[HSEsol] Mg1 O3 Si1, slab cut parallel to the (100) plane, thickness ≈ 12 Å, indices referred to the ordered cell, Se substituted for the outermost O: calculated smallest direct gap = 1.804 eV
[DFT-LDA] Ga1 Sb3 Se4 Te2 (Cm), 2D sheet, 1 ML: calculated smallest direct gap = 0.579 eV
[HSE] Hg2 S1 Se1 (P6_3mc), (10-10) face, film 3.8 angstroms in thickness: calculated smallest direct gap = 1.318 eV
[r2SCAN+rVV10] Bi1 Sb3 Se1 Te5 (Cm) (remark: doubtful: the gap is so narrow that the bands may be crossed or inverted): calculated smallest direct gap = 0.132 eV
[HSE06@PBE] Na2 S3 Zn2 (P2_1/c), (010) face, film 10.6 angstroms in thickness: calculated smallest direct gap = 3.462 eV [measured: bulk Na2 S3 Zn2 (C2/c): band gap = 3.6 eV (powder, diffuse reflectance)]
[r²SCAN] In1 Se1 (R3m), 2D sheet, 2 layers thick: calculated smallest direct gap = 1.527 eV [measured: bulk In1 Se1 (rhombohedral, R3m): smallest direct gap = 1.35 eV]
[PBE+D3(BJ)] In4TeSeS2 (Cm), sheet, 2 layers: calculated smallest direct gap = 1.151 eV
[HSE06@PBE] Mo1 S6 W2 (Cm), 2D sheet, 3 layers thick: calculated smallest direct gap = 2.137 eV
[HSE06@PBE] gamma-TeO2, (010) face, film 5.1 angstroms in thickness: calculated smallest direct gap = 4.548 eV [measured: bulk TeO2 (alpha-TeO2 (paratellurite), P41212): smallest direct gap = 3.79 eV (powder, diffuse reflectance spectroscopy)]
[HSE06@PBE] As2 Ba2 Cd1 (Cmc2_1), (100) face, film 9.1 angstroms in thickness: calculated smallest direct gap = 1.073 eV
[HSE] zinc blende ZnS, (110) face, film 7.6 angstroms in thickness: calculated smallest direct gap = 3.721 eV [measured: bulk ZnS (sphalerite, F-43m): band gap = 3.6 eV (at Γ)]
[HSE] Bi2 S1 Se2 (R-3m), 2D sheet, 1 ML: calculated smallest direct gap = 1.791 eV
[HSE] rutile (TiO2): calculated smallest direct gap = 3.342 eV [measured: smallest direct gap = 3.2 eV (rutile)]
[HSEsol] La1 O1 Sb1 Zn1 (P4/nmm), (100) face, film 6.3 angstroms in thickness: calculated smallest direct gap = 0.800 eV
[HSE] Sr2FeH6 (Fm-3m), (111) surface, 17.2 Å film (remark: doubtful): calculated smallest direct gap = 2.775 eV
[HSE06@PBE] wurtzite ZnO (P63mc), (10-10) surface, 14.2 Å film: calculated smallest direct gap = 2.445 eV [measured: bulk ZnO (wurtzite, P63mc): band gap = 3.37 eV]
[r²SCAN] alpha-V2O5 (Pmmn), (010) face, film 17.4 angstroms in thickness: calculated smallest direct gap = 1.684 eV [measured: bulk V2O5 (Pmmn): smallest direct gap = 2.3 eV (powder, diffuse reflectance)]
[HSE06@PBE] Br1 K1 O3 (R3m): calculated smallest direct gap = 5.253 eV
[r2SCAN+rVV10] Bi4 S1 Se1 Te4 (C2/m), 2D sheet, 1 ML: calculated smallest direct gap = 1.572 eV
[GGA-PBEsol] 3C-SiC, (110) face, slab thickness 15.4 Å, H-passivated: calculated smallest direct gap = 1.574 eV [measured: bulk SiC (cubic, F-43m): smallest direct gap = 6.0 eV (300 K)]
[GGA-PBE] WSSe (P3m1), sheet, 2 layers: calculated smallest direct gap = 1.203 eV [measured: WSSe (alloy, P63/mmc): optical gap = 1.77 eV (1 layer, micro-photoluminescence peak)]
[GGA-PBEsol] Cu1 In1 S1 Te1 (R3m), (11-20) face, film 6.3 angstroms in thickness (remark: doubtful: the gap is so narrow that the bands may be crossed or inverted): calculated smallest direct gap = 0.089 eV
[PW91] Pb1 Se1 (Cmcm): calculated smallest direct gap = 0.734 eV [measured: Pb1 Se1 (rocksalt, Fm-3m): smallest direct gap = 0.29 eV (300 K)]
[GGA-PBE] Al1 Ga1 N2 (P3m1), (11-20) face, film 6.3 angstroms in thickness: calculated smallest direct gap = 2.328 eV
[GGA-PBE] B2 N1 P1 (R3m), (11-20) face, film 8.7 angstroms in thickness: calculated smallest direct gap = 1.018 eV
[HSE06@PBE] α-HGaO2 (Pnma), (010) surface, 7.4 Å film: calculated smallest direct gap = 4.313 eV [measured: HGaO2 (α, Pnma): optical gap = 5.27 eV (direct allowed transition, sol-gel dip-coated film on quartz, UV-VIS absorption)]
[HSE] BN (P-6m2), sheet, 2 layers: calculated smallest direct gap = 5.913 eV [measured: BN (hexagonal (h-BN), P63/mmc): smallest direct gap = 6.4 eV (film, 300 K, photocurrent spectroscopy)]
[DFT-LDA] InGaPSb (P3m1), (11-20) surface, 6.3 Å film: calculated smallest direct gap = 1.020 eV
[GGA-PBEsol] Al1 B1 N2 (R3m), (11-20) face, film 5.7 angstroms in thickness: calculated smallest direct gap = 2.811 eV
[PBE0@PBE] Bi2 Te3 (R-3m), 2D sheet, 2 layers thick: calculated smallest direct gap = 1.363 eV [measured: bulk Bi2 Te3 (R-3m): smallest direct gap = 0.18 eV]
[HSE] Se1 Sn2 Te1 (C2/m), (100) face, film 14.2 angstroms in thickness (remark: doubtful: the gap is so narrow that the bands may be crossed or inverted): calculated smallest direct gap = 0.048 eV
[HSE] S4 Sn1 Zr1 (P2/m), 2D sheet, 2 layers thick: calculated smallest direct gap = 1.789 eV